Computed values

At the rSCAN level, the Li-Ag-Zn-Pb compound Li<sub>2</sub>Ag<sub>4</sub>ZnPb (space group No. 166) (-3.6% biaxial (0001) strain at constant perpendicular cell length) shows a calculated band gap of 0.0 eV. According to PBE0, ordered GaP<sub>0.25</sub>As<sub>0.75</sub> (space group No. 25) has a calculated band gap of 2.4 eV. In experiments on GaP0.25As0.75 (alloy, F-43m), the band gap is 1.72 eV (film, photoluminescence).